Computed values

[DFT (PBE)] Ru: D(E) averaged from about 0.2 eV below to about 0.2 eV above EF = 0.781 states/eV per atom
[SevenNet-l3i5 (machine-learned potential)] orthorhombic NiGe (Pnma), (100) surface, 7.9 Å film: surface formation energy = 1.34 J/m2
[EAM (force field)] L12 Ni3Fe (Pm-3m, cubic): volume = 10.4 Å³/atom; vs experiment: volume = 11.14 Å³/atom (diffraction)
[hybrid DFT (HSE06)] MgSbSe3 (R-3, rhombohedral): calculated band gap = 1.65 eV
[DFT (r2SCAN)] rock-salt CaSe (Fm-3m), (001) surface, 14.7 Å film: CBM depth below vacuum = 2.36 eV; vs experiment: CaSe (Fm-3m): electron affinity = 2.32 eV (temperature dependence of conductivity and thermionic emission)
[DFT (r2SCAN)] GeSi5 (Cmc21), neutral Si vacancy (site 2 of 5), 36-atom cell, Ge-rich: defect formation enthalpy ΔHf = 3.87 eV
[PET-MAD-S 1.6 (machine-learned potential)] ZnSiN2 (R3m), Ga substituting for Si, 1 in 7: energy of substitution = 1.25 eV
[DFT (PBEsol)] LiMnO2 (lithium manganese oxide) (Fddd, orthorhombic), neutral H interstitial, periodic cell with 32 atoms: calculated max. energy gap near EF = 0.504 eV, calculated energy gap between occupied and unoccupied states = 0.061 eV